DFT results

Compound & Space group & Case & Method & Remark & Theoretical direct band gap [eV] & experiment \\
\hline
ordered Mg$_{0.5}$Zn$_{0.5}$O & P3m1 & +1% (0001) biaxial strain & HSE06@PBE & - & 3.573 & Mg0.5Zn0.5O (alloy, P63mc): band gap = 4.5 eV (film) \\
InScSe$_3$ & P6$_3$/mmc & - & PBE0 & - & 1.414 & - \\
Hf$_3$S$_4$Se$_2$ & P$\bar{3}$m1 & - & PBE+D3(BJ) & doubtful: the gap is so narrow that the bands may be crossed or inverted & 0.922 & - \\
Sc$_2$AsPO$_8$ & I$\bar{4}$m2 & - & PBEsol & - & 4.093 & - \\
TiWO$_5$ & Pmn2$_1$ & - & PBEsol & - & 1.249 & - \\
Sc$_2$In$_3$B$_3$N$_8$ & Pm & - & HSE06 & - & 1.945 & - \\
Mg$_3$Al$_2$N$_4$ & C2/c & +1.5% [001] uniaxial strain & PBE & - & 2.594 & - \\
Hf$_3$Sn$_3$N$_8$ & R$\bar{3}$m & -2% (11$\bar{2}$0) biaxial strain & PBE & - & 0.197 & - \\
hexagonal Na3Sb & P63/mmc & +2.4% biaxial strain in the (11-20) plane & LDA & - & 0.213 & Na3Sb (hexagonal, Na3As type, P63/mmc): band gap = 1.1 eV (n-type) \\
Na$_3$Cl$_2$I & P$\bar{3}$m1 & - & GW (G0W0 from LDA) & - & 5.006 & - \\
olivine-type magnesium thioaluminate & - & +0.75% (010) biaxial strain & HSE06@PBE & - & 4.032 & MgAl2S4 (Pnma): optical gap = 4.33 eV (at 13 K, by optical absorption, on a single crystal) \\
cubic PbTiO3 & Pm-3m & - & RPBE & - & 1.705 & - \\